compound  space group  case  method  remark  result  experiment
Mg2CdZnO4  P4/mmm, tetragonal  biaxially strained by +3% in the (001) plane  DFT-HSE06  -  calculated band gap Eg 1.49 eV  -
Pd3Fe2PtO8  P-1, triclinic  -  PBE+U  -  magnetization M 0.69 μ_B/atom  -
PbHgTe2  R3m, rhombohedral  biaxially strained by +2.4% in the (0001) plane  HSE06@PBE  -  calculated minimum direct energy gap 1.012 eV  -
MgSnO3  R32, rhombohedral  under 5 GPa pressure  DFT-PBEsol  -  electron band mass 0.27 m_0  -
rock-salt SrTe  -  -  PBEsol+SOC  -  electron band mass 0.33 m_0  -
NbCo2  P-3m1, trigonal  -  MACE-MPA-0 (machine-learned potential)  -  mean atomic volume 13.7 Å³/atom  NbCo2 (Fd-3m): volume = 12.95 Å³/atom (diffraction)
Ag3SnP7  P21/m, monoclinic  +3% biaxial strain parallel to (001), zero out-of-plane strain  DFT-r2SCAN  doubtful: the k-points may have missed a band edge, or a crossing of bands  calculated band gap Eg 0.88 eV  -
Pt2CuAl  P4/mmm  +2.4% uniaxial strain along [001]  DFT-PBEsol  -  minimum optical phonon frequency ω_min at the Γ point (imaginary modes negative) 91.80 1/cm  -